CaPb2Te2Se [Immm]
functional: HSE06
computed band gap: 1.59 eV

CuSiO3 [Pmma], (001) in-plane biaxial strain of -2.4%, no out-of-plane cell relaxation
functional: HSE06+D3(BJ)
remark: not the ground state
computed band gap: 3.74 eV
measured: unstrained CuSiO3 (dehydrated dioptase, R-3): band gap 3.52 eV (powder, 300 K, UV-VIS reflectance)